Simulation summary

## TaRuGe in No. 216
DFT (r2SCAN) results
energy of formation: -0.24 eV/atom

## B33 HfPt in Cmcm
DFT (r2SCAN) results
energy of formation: -1.22 eV/atom
experiment: formation enthalpy = -226 kJ/mol, or -1.171 eV/atom (experimental value quoted from Gachon et al.)

## Tl2Pb2Te3 in No. 43
r2SCAN+rVV10 results
energy of formation: -0.40 eV/atom

## barium fluorosilicate in No. 216
PBE0 results
energy of formation: -3.69 eV/atom
experiment: BaSiF6 (R-3m): formation enthalpy = -705.6 kcal/mol (298 K)

## ZnRhF6 in No. 148
DFT (r2SCAN) results
energy of formation: -2.05 eV/atom

## Fe6PtGa in No. 225
DFT (r2SCAN) results
energy of formation: -0.11 eV/atom

## CsCuMn2S3 in No. 69
DFT (PBE) results
energy of formation: -0.78 eV/atom

## Cs2TiS3 in Cmcm
HSEsol results
energy of formation: -1.56 eV/atom

## Ba2LaN2 in No. 164
vdW-DF-cx results
energy of formation: -0.93 eV/atom

## Ag3F8 in No. 2
DFT (r2SCAN) results
energy of formation: -1.21 eV/atom

## Cs2ZnMnF6 in No. 123
r2SCAN+U results
energy of formation: -2.89 eV/atom

## Si2BrF7 in No. 1
rev-vdW-DF2 results
energy of formation: -2.87 eV/atom

## Zr2IBr3 in No. 156
r2SCAN+rVV10 results
energy of formation: -1.37 eV/atom

## CdSbO2F in No. 62
DFT (r2SCAN) results
energy of formation: -1.56 eV/atom

## orthorhombic Bi2MoO6
DFT (r2SCAN) results
energy of formation: -1.75 eV/atom

## Ba2MnPoO6 in Fm-3m
r2SCAN+U results
energy of formation: -2.27 eV/atom